Calculated properties

DFT (PBEsol) predicts that Pt5Pd3Si8 (Pm, monoclinic) (under 3 GPa) has an atomic volume of 14.5 Å³/atom. DFT (PBE) predicts that ordered Sr0.5Ca0.5RuO3 (I-42m, tetragonal) (ε_[100] = +1.5%, uniaxial) has an atomic volume of 12.1 Å³/atom. DFT (PBE) predicts that TiO2-B (ε_[010] = +1.2%, uniaxial) has an atomic volume of 12.3 Å³/atom. In experiments on unstrained TiO2 (P42/mnm), the volume is 10.41 Å³/atom (diffraction). DFT (PBE) predicts that Fe6Co (C2/m) has an atomic volume of 11.5 Å³/atom. DFT (PBE) gives ordered Mg0.5Zn0.5O (Cm, monoclinic) an atomic volume of 12.3 Å³/atom. PET-MAD-S 1.6 (machine-learned potential) predicts that NbNi3 (Pmmn) (-1.2% biaxial strain in the (010) plane) has an atomic volume of 11.9 Å³/atom. In the lab, unstrained NbNi3 (Pmmn) shows a volume of 12.32 Å³/atom (diffraction). LAK predicts that ordered W0.5Mo1.5N (Imm2, orthorhombic) has an atomic volume of 12.5 Å³/atom. r2SCAN+rVV10 predicts that NaY2CuS4 (Cmcm) has an atomic volume of 21.3 Å³/atom. DFT (r2SCAN) predicts that TaMoN2 (P3m1) (-0.5% uniaxial strain along [0001]) has an atomic volume of 10.4 Å³/atom. PW91 gives RbKPtI6 (F-43m, cubic) an atomic volume of 41.8 Å³/atom. AM05 gives NiAl3 (R-3m, rhombohedral) an atomic volume of 14.1 Å³/atom. DFT (PBEsol) gives AlCu (P-6m2) an atomic volume of 13.3 Å³/atom. As measured, AlCu (C2/m) has a volume of 14.03 Å³/atom (diffraction). DFT (PBEsol) gives cubic perovskite CaSnO3 (Pm-3m) an atomic volume of 13.0 Å³/atom. When it is measured, the volume is 10.97 Å³/atom (diffraction). DFT (PBEsol) gives Cu2Te (F-43m, cubic) an atomic volume of 17.6 Å³/atom. DFT (PBE) predicts that Lu6AuCd (Pm-3) has an atomic volume of 25.9 Å³/atom. PBE+D3 predicts that alpha-Li2O (biaxial ε∥ = +2.4%, (110) plane) has an atomic volume of 8.4 Å³/atom. When unstrained Li2O (Fm-3m) is measured, the volume is 8.18 Å³/atom (diffraction). MACE-MPA-0 (machine-learned potential) predicts that BaSrHfSnO6 (F-43m, cubic) has an atomic volume of 14.3 Å³/atom. PBE+U gives Sr3Mn2MoO9 (P63/mmc) an atomic volume of 13.0 Å³/atom. PET-OMat-S (machine-learned potential) gives hexagonal YSi2 an atomic volume of 19.1 Å³/atom. In experiments on it, the volume is 17.71 Å³/atom (diffraction). bond-order (force field) predicts that ordered CdSe0.2Te0.8 (R3m, rhombohedral) (biaxial ε∥ = -3.6%, (0001) plane) has an atomic volume of 31.2 Å³/atom. Tersoff (force field) predicts that ordered Ge0.25Si0.75 (P3m1, trigonal) has an atomic volume of 20.6 Å³/atom. DFT (PBE) predicts that B-Ta2O5 (C2/c, monoclinic) has an atomic volume of 12.4 Å³/atom. Measurements on Ta2O5 (Pmmm) find a volume of 12.73 Å³/atom (diffraction). GFN1-xTB (tight binding) predicts that Ga2AlPAs2 (P3m1, trigonal) (ε_[0001] = -2.4%, uniaxial) has an atomic volume of 22.5 Å³/atom. DFT (LDA) predicts that Pb2SSe (Pmmn) (at 1.5 GPa) has an atomic volume of 25.2 Å³/atom.